8H-silicon carbide, under +1.8% shear between [112̄0] and [11̄00] / CAM-B3LYP / theoretical bandgap 5.75 eV [observed: unstrained SiC (8H, P63mc): band gap = 2.86 eV (indirect, exciton gap)]
matlockite-type BaFBr [P4/nmm] / PBEsol / theoretical minimum direct band gap 4.673 eV [observed: band gap = 8.3 eV (excitation spectrum threshold)]
titanium phosphide [No. 109] / r²SCAN / ρ 4.182 g cm⁻³ / mean nearest-neighbour distance 2.512 angstrom / cell parameter a 3.304 angstrom / c 11.47 angstrom / average of the 6 shortest interatomic distances from the Ti site 2.525 angstrom [observed: TiP (hexagonal, P63/mmc): density = 4.08 g/cm³ (298 K)]
Fe₂Co₂Pd₃ [No. 160] / MACE-MPA-0 (machine-learned potential) / bulk modulus K 151 GPa
Hf₄FeIr₃ [No. 139] / PBEsol (remark: without LO-TO splitting) / ω_max(Γ) 180 1/cm
Rh₄BiP₃S₄ [No. 146], P1 atomic arrangement with 50% mixed pairs / LDA (remark: doubtful: it includes the strain energy of another functional's geometry) / energy per atom referenced to the R3 atomic arrangement -0.112 meV/atom
Y₂Pt₄ZnGa₃ [No. 115] / LDA / formation energy per atom -0.94 eV atom⁻¹
HfSTe [P21/m] / r²SCAN (remark: doubtful: it includes the strain energy of another functional's geometry) / formation energy per atom -1.40 eV atom⁻¹
Ba₄Ni [No. 43], (001) in-plane biaxial strain of +1% / PBEsol / theoretical bandgap 0.00 eV
Ge3ZnS4 [R-3m] / PET-MAD-S 1.6 (machine-learned potential) / C11 67.73 GPa / C12 90.15 GPa / C13 48.48 GPa / C33 109.8 GPa / C44 -8.79 GPa
SnSi5N8 [Pm] / r²SCAN / electron effective mass m* 0.53 mₑ
As₂S₂Se [No. 160], (0001) in-plane biaxial strain of +1% / PBEsol+D3 / electron effective mass m* 0.18 mₑ
Sc2GeTe4 [C2/m] / HSE06 / theoretical bandgap 0.79 eV
AuAg [No. 221] / RPA@r2SCAN (remark: doubtful: it includes the strain energy of another functional's geometry) / energy relative to the P21/m phase 43.17 meV/atom
Pt₇Ni [No. 225], spin-unpolarized / BEEF-vdW / electronic density of states near the Fermi level (within about 0.4 eV) 1.667 states/eV per atom
Ge₆Se₅Te [No. 12], external pressure of 1 GPa / r²SCAN / maximum first-shell Te–neighbour separation r_max 2.930 angstrom / change in cell volume -2.426 %
Zr4In2AlGa [Cmmm] / PBEsol / electronic density of states near the Fermi level (within about 0.4 eV) 0.672 states/eV per atom
Mo4AgGeC2 [P-6m2] / HSE06 / theoretical bandgap 0.00 eV
C₃H₃IN₂O₃ [No. 11], external pressure of 1.5 GPa / HSE06+D3(BJ) / theoretical bandgap 3.67 eV
TaCl3Br [C2/m] / LDA / bulk modulus K 26 GPa
Zr₂Ge [No. 129] / TM / formation energy per atom -0.77 eV atom⁻¹
LaSeO [No. 64], lattice fixed to that of LaSO / r²SCAN / optical transition energy (median) 5.854 eV
FeCl4 [I-42m] / rVV10 / electronic density of states near the Fermi level (within about 0.2 eV) 0.973 states/eV per atom / DOS spin polarization near EF 100 % / maximum local spin moment 3.084 μ_B
Sc₃Cu₂Li [No. 123], lattice fixed to that of Sc₃Cu₂Zn / WC / theoretical bandgap 0.00 eV
Al₅Ga₃N₈ [No. 21], -1.5% uniaxial deformation along [100] / HSE06 / electron effective mass m* 0.33 mₑ
GeSi₂O₆ [No. 21] / PBEsol / average volume per atom 14.9 Å³ per atom
LiGaSTe [No. 9] / r²SCAN (remark: doubtful) / electron effective mass m* 0.53 mₑ
C₁₄H₃₀Cl₂N₄O₈ [No. 1], external pressure of 3 GPa / PET-MAD-S 1.6+D3(BJ) (machine-learned potential) / lowest optical-branch frequency at the BZ center (negative for an imaginary mode) 34.25 1/cm
Ta₅W₄Mo [No. 123] / optB88-vdW / electronic density of states near the Fermi level (within about 0.2 eV) 0.692 states/eV per atom
AgCuCdSiSe₄ [No. 82] / HSE06 / theoretical minimum direct band gap 1.425 eV / hole effective mass (harmonic mean over directions) 0.361 mₑ
La₂NiGa₁₀ [No. 139], +3% biaxial strain parallel to (100), zero out-of-plane strain / r²SCAN / mean nearest-neighbour distance 2.651 angstrom / minimum first-shell coordination distance d_min of Ni 2.522 angstrom / maximum first-shell Ni–neighbour separation r_max 2.570 angstrom
C6H2F4O2 [P21/c], +3% biaxial strain in the (010) plane / HSE06+D3(BJ) (remark: without LO-TO splitting) / ω_max(Γ) 3552 1/cm